Simulation summary

formula & space group & system & measured & method & remark & top zone-centre optical mode [1/cm] \\
\hline
SbAlPAs & Pmm2 & - & - & DFT (PBE) & without LO-TO splitting & 351 \\
Ba-Hg compound BaHg & Pm$\bar{3}$m & biaxially strained by +2% in the (001) plane & - & PBE+D4 & without LO-TO splitting & 70 \\
Al-Cu compound Al$_2$Cu & P$\bar{3}$m1 & biaxially strained by +2% in the (0001) plane & - & r2SCAN meta-GGA & without LO-TO splitting & 349 \\
copper sulfide (CuS) & P4$_2$/mmc & at 10 GPa & CuS (P63/mmc): highest zone-centre phonon = 475 cm⁻¹ (film, Raman spectroscopy) & DFT-LDA & without LO-TO splitting & 407 \\
Cs2LiLuCl6 & Fm-3m & - & - & DFT (PBE) & without LO-TO splitting & 269 \\
NaAuClBr & R3m & on the lattice of NaAgClBr & - & DFT (PBE) & without LO-TO splitting & 152 \\
Cd$_5$S$_2$Se$_2$Te & I$\bar{4}$m2 & -1.5% axial strain in the [001] direction & - & Stillinger-Weber (force field) & without LO-TO splitting & 376 \\
Ga3PAs2 & Cm & -1% uniaxial strain along [010] & - & DFT (PBE) & without LO-TO splitting & 343 \\
tungsten oxide (WO$_3$) & Pm$\bar{3}$m & biaxially strained by +0.75% in the (001) plane & - & BLYP & without LO-TO splitting & 560 \\
GdGa3O6 & Cm & - & - & MACE-MPA-0+D3(BJ) (machine-learned potential) & without LO-TO splitting & 686 \\
In-Ga-Bi compound In$_4$GaBi$_5$ & I$\bar{4}$m2 & - & - & PET-OMAD-S (machine-learned potential) & without LO-TO splitting & 164 \\
tantalum platinum silicide (Ta$_3$PtSi$_4$) & Pm & - & - & MACE-MPA-0 (machine-learned potential) & doubtful: it relaxed to a cell whose proportions differ from the given one's by over 8%; without LO-TO splitting & 380 \\
rutile HfO$_2$ & - & - & HfO2 (P21/c): highest zone-centre phonon = 773 cm⁻¹ (Raman scattering) & DFT (PBE) & doubtful; without LO-TO splitting & 778 \\
calcium mercury tin selenide (CaHgSnSe$_3$) & P$\bar{6}$ & - & - & MACE-MPA-0 (machine-learned potential) & without LO-TO splitting & 242 \\
copper aluminum gallium oxide (Cu$_2$AlGaO$_4$) & P$\bar{3}$m1 & - & - & DFT (PBEsol) & without LO-TO splitting & 775 \\
InOBr & Pmmn & +1.5% axial strain in the [010] direction & - & vdW-DF-cx & without LO-TO splitting & 575 \\
Ti5Nb3 & Pm & - & - & SevenNet-0 (machine-learned potential) & without LO-TO splitting & 162 \\
AlBNAs & R3m & - & - & RPBE & without LO-TO splitting & 826 \\
ruthenium tantalum niobium oxide (RuTaNbO$_6$) & C2/m & - & - & SevenNet-0 (machine-learned potential) & without LO-TO splitting & 725 \\
tantalum niobium phosphide (TaNbP$_2$) & Imm2 & biaxially strained by +1.6% in the (001) plane & - & DFT (PBE) & without LO-TO splitting & 387 \\
InAlAsSb & Pmm2 & biaxially strained by +2.4% in the (001) plane & - & DFT (PBE) & without LO-TO splitting & 304 \\
indium gallium selenide (InGaSe$_2$) & R3m & biaxially strained by -1% in the (0001) plane & - & PET-MAD-S 1.6+D3(BJ) (machine-learned potential) & without LO-TO splitting & 272 \\
tantalum vanadium oxide (TaV$_3$O$_8$) & Cmmm & - & - & SevenNet-l3i5 (machine-learned potential) & without LO-TO splitting & 805 \\
potassium bromide (KBr) & - & ultrathin sheet & - & DFT (PBE) & without LO-TO splitting & 124 \\